- Mn₄Pd₃Pt (P4/mmm): DFT (PBEsol) (remark: not the ground state) mean atomic volume 14.4 Å3/atom
- Zn2PbSeS3 (Cm), on the lattice of Zn2SnSeS3: evGW@r²SCAN calculated lowest direct band-gap energy E_dir 1.722 eV
- AuPS₂ (Cm), +2.4% uniaxial strain along [001], other dimensions held: rVV10 (remark: without LO-TO splitting) highest-frequency Γ mode without LO–TO splitting 621 cm-1
- cubic hafnium(IV) nitride (I4̄3d), +3% uniaxial strain along [110]: GW (G₀W₀@r²SCAN) calculated lowest direct band-gap energy E_dir 1.611 eV [expt.: unstrained Hf3N4 (I-43d): band gap = 2.05 eV (soft X-ray absorption and emission spectroscopy)]
- Sc₂MoB₆ (P6/mmm): DFT (r2SCAN) crystallographic density Dx 4.935 g/cm^3, nearest-neighbor distance averaged over all atoms 1.996 Å, cell parameter a 5.346 Å, c lattice constant 3.409 Å, ⟨d⟩ from the Mo site to its 12 NNs 2.450 Å
- chalcopyrite AgInS2 (I-42d): HSEsol+SOC mean atomic volume 23.8 Å3/atom [expt.: volume = 24.16 Å³/atom (diffraction)]
- AuBeAs (P6₃mc): PET-MAD-S 1.6 (machine-learned potential) (remark: without LO-TO splitting) highest-frequency Γ mode without LO–TO splitting 494 cm-1
- Rb₂TlSbO₄ (Imm2): AM05 ⟨ε∞⟩ 3.540, static refractive index n(0) averaged over directions 1.881
- AgZn3InSe5 (P1): DFT (r2SCAN) electron band mass 0.11 m₀
- Be₂Si₂PSb₃ (C2): hybrid DFT (HSE06) (remark: without LO-TO splitting) highest-frequency Γ mode without LO–TO splitting 566 cm-1
- ScAgAl (Amm2): DFT (PBEsol) calculated band gap 0.00 eV
- FeRhCoSi (F-43m), -2% uniaxial strain along [001]: hybrid DFT (HSE06) mean atomic volume 12.3 Å3/atom
- MgZn₂Se₂Te (Cmc2₁): PBEsol0 calculated band gap 2.58 eV
- NaGaO2 (I-42d), -2% biaxial strain in the (100) plane: DFT (PBEsol) lowest optical-branch frequency at the BZ center (negative for an imaginary mode) 148.3 cm-1, ⟨ε∞⟩ 3.207, static refractive index n(0) averaged over directions 1.791
- Ba₂Zn₄Bi₃P (C222): hybrid DFT (HSE06) mean atomic volume 26.6 Å3/atom
- Rb₅TlC₂O₆F₂ (Pm): DFT (r2SCAN) cell parameter a 7.520 Å, unit-cell edge length b 5.970 Å, c lattice constant 7.550 Å, crystallographic density Dx 4.410 g/cm^3, nearest-neighbor distance averaged over all atoms 1.981 Å, conventional unit cell angle β 118.7 degrees